Within PBE, the (001) surface of RhSn [P213] (7.7 Å film) is found to have a work function of 4.5 eV.
C3Nb4 [R3m] was studied in PBEsol, where its volume per atom equals 12 Å3/atom.
CuAu-I AlAs2In was studied in LDA, where its theoretical E_gap equals 0.7 eV.
Within LDA, NbSb2Ta (100) [Imm2] (3.7 Å thick film) is found to have a work function of 5.0 eV.
Within PBEsol, a neutral W monovacancy (site 2 of 2) in a sheet of NbS3Se3W2 (27 atoms/cell) (remark: doubtful) is found to have a work function of 5.5 eV.
Within r2SCAN+rVV10, Mo3ReS6Se2 [Cm] is found to have a density of states within about 0.4 eV of the Fermi energy of 0.246 states/eV per atom.
In the lab, IrSi (Pnma) shows a volume of 13.99 Å³/atom (diffraction). Within PBEsol, MnP-type iridium monosilicide is found to have a volume per atom of 14 Å3/atom.
Mg3Hg2S2Te3 [Cm] was studied in SevenNet-0 (machine-learned potential), where its G_Hill equals 12.50 GPa, its VRH Young's modulus equals 33.83 GPa and its frequency of the highest optical mode at Γ in the computed cell equals 321.1 cm^-1.
Within LDA, a C-for-As substitution (next to 3 In and 3 Sc) in AlAs3InSc [P3m1] (16.7% C doping) is found to have a density of states within about 0.4 eV of the Fermi energy of 0.365 states/eV per atom.
An In-for-Ga substitution (9-fold site) in Ga4Ti5 [P63/mcm] (on 1 of 16 sublattice sites) was studied in PET-MAD-S 1.6 (machine-learned potential), where its substitution energy E_sub equals 0.7 eV.
A vanadium-for-Sn substitution in Cd2GeO8Sn2 [P-1] (on 1 of 4 sublattice sites) was studied in WC (remark: doubtful: it includes the strain energy of another functional's geometry), where its substitution energy E_sub equals -3.2 eV.
Within LDA, zinc blende gallium(III) nitride (110) (9.5 Å thick film) (remark: doubtful: it includes the strain energy of another functional's geometry) is found to have a γ_surf of 2.4 J/m².
Within SevenNet-l3i5 (machine-learned potential), Ca2Hf4O12SnZn [Immm] is found to have an elastic-constant Debye temperature TD of 466.6 K.
A neutral H interstitial defect in rock salt sodium fluoride [Fm-3m] (32 atoms/cell) was studied in PBEsol, where its net μ_spin per cell equals 1 μB.
As measured, CoMnP (Pnma) has a saturation moment per atom of 1 μB (approximate). CoMnP [Pnma] was studied in PBEsol, where its net magnetization equals 1.0 μB per atom.
CdHgSSe (11-20) [R3m] (6.4 Å thick film) was studied in HSE06, where its electron affinity equals 4.0 eV.
An atomically thin sheet of Ge5P6Si was studied in MACE-MPA-0 (machine-learned potential), where its E_mix (reference: GeP and SiP sheets of the same type) equals -2.350 meV per atom.
The (010) surface of TiSi [Cmmm] (8.3 Å film) was studied in PBEsol, where its density of states within about 0.2 eV of the Fermi energy equals 0.843 states/eV per atom.
Within PBE+D3(BJ), a sheet of MnC2O6 [P21/c] (2 layers) is found to have a mean NN distance of 1.360 Å, a thickness excluding van der Waals radii of 7.523 Å and an average spacing between neighboring layers of 4.897 Å.
A neutral Nb vacancy (site 1 of 2) in Nb3WSi8 [Immm] (36-atom cell) was studied in PBE, where its density of states within about 0.4 eV of the Fermi energy equals 0.377 states/eV per atom.
Cd3HgTe4 (010) [Cm] (9.2 Å thick film) was studied in PET-OMat-S (machine-learned potential), where its γ_surf equals 0.1 J/m².
Within PBEsol, NiO8SiTiZn3 [R3m] is found to have a Poisson's ratio (Hill) of 0.351, a longitudinal wave speed cL in a polycrystal of 7.155 km/s, a transverse elastic wave velocity in the polycrystal of 3.429 km/s and an elastic-constant Debye temperature TD of 532.0 K.
Within r2SCAN+D3(BJ), an atomically thin sheet of HfS4Zr [C2/m] (2-layer stack) is found to have a cleavage energy of 0.3 J/m².
A vanadium-for-W substitution in a sheet of MoS4W (on 1 of 6 sublattice sites) was studied in PBE (remark: doubtful), where its net μ_spin per cell equals 0.355 μB and its largest single-site spin moment (m_max) equals 0.061 μB.
D022 titanium trialuminide (100) [I4/mmm] (5.7 Å thick film) was studied in r2SCAN, where its density of states within about 0.2 eV of the Fermi energy equals 0.757 states/eV per atom.
Within PBE, AlGa2Sb3 (100) [Imm2] (6.6 Å thick film) is found to have a VBM depth below vacuum of 4.7 eV.
Within PBE0@PBE, lanthanum lutetium oxide (11-20) [P3m1] (5.6 Å thick film) is found to have a VBM depth below vacuum of 5.8 eV.
A S-for-P substitution (next to 3 Mo, 1 Ta and 2 W) in Mo2P4TaW [Amm2] (25% S doping) was studied in PBE, where its density of states within about 0.4 eV of the Fermi energy equals 0.475 states/eV per atom.
CdCl8MgNa4 [P2/m] was studied in PBEsol, where its electron effective mass equals 0.47 m_e.
Ce2RuFeSi2 [P-4m2] was studied in PBEsol, where its largest single-site spin moment (m_max) equals 0.295 μB.
Within PBE, AsGaInSb (11-20) [R3m] (8.5 Å thick film) is found to have an electron affinity of 3.9 eV.
Within PBE, Al6As5P (10-10) [P31m] (18.1 Å thick film) is found to have an electron affinity of 3.8 eV.